When RbNa₂Fe₂F₇ in I4/mmm is calculated with r²SCAN, the net spin moment is 0.00 μB per atom. When Mn₃Ge in P6₃/mmc ((101̄0) biaxial strain, ε = +2.4%) is calculated with GGA-PBE, the net spin moment is 1.31 μB per atom. In the lab, unstrained Mn3Ge (D0_22, I4/mmm) shows a saturation moment per atom of 0.23 μB (298 K, composition Mn3.4Ge). When Fe₂PdNi in P3m1 is calculated with GGA-PBEsol, the net spin moment is 1.56 μB per atom. When Li₃Fe₃TeO₈ in R3̄m (+1.6% uniaxial deformation along [0001]) is calculated with r2SCAN+rVV10, the net spin moment is 0.87 μB per atom. We ran PBE+U on Ca2CuCo2O5 in C2 and found that its net spin moment is 0.59 μB per atom. We ran GGA-PBEsol on CsCl-type NiMn and found that its net spin moment is 2.18 μB per atom. When BiVTe₄ in P6̄m2 is calculated with r²SCAN, the net spin moment is 0.18 μB per atom. When HfCoNiSi₂ in C2 is calculated with GGA-PBE, the net spin moment is 0.04 μB per atom. When HfMoSe₄ in P2/m (fixed HfVSe₄ cell) is calculated with LDA (VWN), the net spin moment is 0.00 μB per atom. When SRO (SrRuO₃) in Imma ((001) biaxial strain, ε = +1.5%) is calculated with GGA-PBE, the net spin moment is 0.39 μB per atom. Experiment gives unstrained SrRuO3 (Pnma) a saturation moment per atom of 0.32 μB. When NdLa in R3̄m ((0001) biaxial strain, ε = -1.5%) is calculated with GGA-PBE, the net spin moment is 2.06 μB per atom. We ran r²SCAN on Ir₂Co₃ in Immm and found that its net spin moment is 1.24 μB per atom. When CoNi₃ in R3̄m (-1% uniaxial deformation along [0001]) is calculated with DFT-LDA, the net spin moment is 0.83 μB per atom. Experimentally, unstrained CoNi3 (alloy, Fm-3m) has a saturation moment per atom of 0.9625 μB (magnetic induction). We ran DFT-LDA on CuNiO₂ in Pmmm and found that its net spin moment is 0.00 μB per atom. We ran rSCAN on Ba₂TiRuO₆ in P4/mmm ((100) biaxial strain, ε = +0.5%) (remark: doubtful) and found that its net spin moment is 0.01 μB per atom. We ran WC on MgCu4O5 in R-3m and found that its net spin moment is 0.00 μB per atom.